Calculated properties

According to DFT (r2SCAN), LaNbO3(TeO3) in P-1 has a cell volume per atom of 14.6 Å^3/atom. Experimentally, it has a volume of 14.45 Å³/atom (diffraction).
According to hybrid DFT (HSE06), Cu8SnS6 in Pmn21 has a cell volume per atom of 17.7 Å^3/atom.
At the DFT (r2SCAN) level, the monoclinic SnCdAu2 (11-1) surface in Pm, No. 6 shows a surface energy γ of 0.58 J/m^2.
At the r2SCAN+rVV10 level, tetragonal BiLa2 in I4/mmm, No. 139 shows an E_form of -0.93 eV/atom.
According to DFT (r2SCAN), BaAl(BO3)F2 in P-62c has a total magnetic moment per atom of 0.00 μB per atom.
According to r2SCAN+rVV10, the tetragonal Zn4Y8Ba5O21 (121) surface in I4/m, No. 87 (remark: may be polar) has a surface energy γ of 1.40 J/m^2.
According to hybrid DFT (HSE06), tetragonal AlInCu2S4 in I-4, No. 82 has a computed minimum direct band gap of 2.07 eV and a computed band-gap energy (incl. SOC) of 2.05 eV.
At the DFT (r2SCAN) level, tetragonal Ga5NiGd in P4/mmm, No. 123 shows a bulk modulus B of 88 GPa.
According to r2SCAN+U, triclinic Ni3LiNa2O6 in P-1, No. 2 has a crystal density of 4.78 g/cm3 and an energy relative to the most stable decomposition products of 20 meV/atom.
At the r2SCAN+rVV10 level, monoclinic Nb4Bi5AgO18 in Cm, No. 8 shows an E_form of -2.15 eV/atom.
At the r2SCAN+rVV10 level, monoclinic Pb3Na2Br8 in C2/m, No. 12 shows a total magnetic moment per atom of 0.00 μB per atom.
At the DFT (r2SCAN) level, rhombohedral Al4CdAs3PSe in R3m, No. 160 shows a cell volume per atom of 23.3 Å^3/atom.
According to DFT (r2SCAN), the orthorhombic Zn6Mg5 (081) surface in Cmmm, No. 65 has a workfunction of 3.82 eV.
At the DFT (r2SCAN) level, BeGeAs2 in I-42d shows a computed minimum direct band gap of 1.37 eV.
According to r2SCAN+U, zircon VScO4 has a crystal density of 3.77 g/cm3 and an energy relative to the most stable decomposition products of -53 meV/atom. In experiments on VScO4 (I41/amd), the density is 3600 kg/m³.
According to DFT (r2SCAN), Zr2Rh5Si3 in Cmc21 has a cell volume per atom of 14.9 Å^3/atom.
According to DFT (r2SCAN), L10 NiFe in P4/mmm, No. 123 has a largest local moment of 2.95 Bohr magnetons, a volume magnetization μ_0M of 1.85 T, a modulus of the electron spin polarization P(E_F) of 55 % and a lowest energy among non-FM spin configurations, referenced to FM of 137 meV per magnetic atom. As measured, Fe0.5Ni0.5 (alloy, Fm-3m) has an ordered moment of 2.54 μB (single crystal, for Fe, 300 K, disordered, neutron scattering). As measured, NiFe (Fm-3m) has a saturation magnetisation of 1.6 T (300 K, saturation flux density, quasi-static).
At the r2SCAN+U level, BaSr7Cu8F32 in I422 shows an E_form of -3.07 eV/atom.
At the DFT (r2SCAN) level, the (131) surface of Ti2PtAl3 in Cmmm shows a workfunction of 4.29 eV.
According to HSEsol, monoclinic VHf15O32 in Cm, No. 8 has a computed band-gap energy of 3.29 eV.
According to r2SCAN+rVV10, B-site ordered inverse spinel Fe2NiO4 in P4122, No. 91 has a crystal density of 5.48 g/cm3, an energy relative to the most stable decomposition products of -37 meV/atom and a cohesive energy E_c of 5.36 eV/atom. Experiment gives Fe2NiO4 (Fd-3m) a density of 5.38 g/cm³ (theoretical (fully dense) density).
According to r2SCAN+rVV10, a neutral Cu vacancy in stannite SnHgCu2Te4 has a vacancy-induced change in total magnetic moment of 0.00 Bohr magnetons.
According to r2SCAN+rVV10, a neutral Ga vacancy in monoclinic Ga2Se3 (Ga-rich chemical potentials) has a defect formation enthalpy ΔH_f of 3.30 eV.
According to r2SCANh, cubic Mg32Si15C in Im-3m, No. 229 has a total magnetic moment per atom of 0.00 μB per atom.